DFT results

LAK run on Sr2TiTaO6 (P4/mmm) finished: density of states within about 0.2 eV of the Fermi level = 0.222 states/eV per atom
PBE+D3 run on GaBSb2 (R3m), on the lattice of InBSb2 (remark: doubtful) finished: density of states within about 0.2 eV of the Fermi level = 0.075 states/eV per atom
AM05 run on BCoNi (Ima2) finished: net magnetic moment = 0.11 μB per atom
DFT (LDA) run on C₂CoFeO₆ (R3̄), -2.4% (0001) biaxial strain, out-of-plane dimension fixed finished: mean distance to the nearest neighbour = 1.429 Å, shortest distance from O to its first shell of neighbours = 1.284 Å, longest distance from O to its first shell of neighbours = 1.284 Å
DFT-PBE run on Al₆Cu₂Rh (C2/m), uniaxially strained by +2% along [100], zero transverse strain finished: energy relative to the unstrained cell = 3.541 meV/atom, uniaxial stress, positive in tension = 3.489 GPa
DFT (LDA) run on HfZr3O8 (C222) finished: elastic Debye temperature = 366.8 K
DFT-PBEsol run on ordered Hf₀.₅Zr₀.₂₅Ti₀.₂₅O₂ (I4̄), biaxial ε_∥ = +2.4%, (100) plane finished: theoretical smallest direct gap = 3.560 eV
DFT (LDA) run on NiAs-type MnSe (P63/mmc), +1% uniaxial strain along [1-100] finished: volume = 17.4 Å³ per atom [measured: unstrained MnSe (P63mc): volume = 24.70 Å³/atom (diffraction)]
PBE+U run on Ca3ZnF8 (Cmmm), -2.4% biaxial strain in the (100) plane finished: hole mass (harmonic mean over directions) = 5.438 m_e
MACE-MPA-0 (machine-learned potential) run on InGaS2 (I222) finished: volume = 24.3 Å³ per atom
Vashishta (force field) run on InP, +1.6% [001] uniaxial strain finished: energy relative to the unstrained cell = 1.245 meV/atom, uniaxial stress, positive in tension = 1.003 GPa
DFT-PBE run on AlInN₃Sc (Cm) finished: theoretical smallest direct gap = 1.813 eV
PBE+D3(BJ) run on GeMgO₃ (P4mm), at 0.5 GPa finished: theoretical band gap = 1.34 eV [measured: GeMgO3 (Pbca) at ambient pressure: optical gap = 5.68 eV (polycrystal, 295 K, diffuse reflectance)]
HSE03 run on AsBrV (Cmmm), at 2 GPa finished: largest spin moment on one atom = 2.128 μB
DFT (LDA) run on Co₃P₄Rh₃Sc (Pm), uniaxially strained by -3.6% along [010], zero transverse strain finished: density of states within about 0.4 eV of the Fermi level = 0.572 states/eV per atom
PET-OMat-S (machine-learned potential) run on GeLi₂O₆Te (R3), biaxial ε_∥ = -1%, (112̄0) plane finished: energy relative to the unstrained cell = 1.928 meV/atom, mean in-plane stress, positive in tension = -3.282 GPa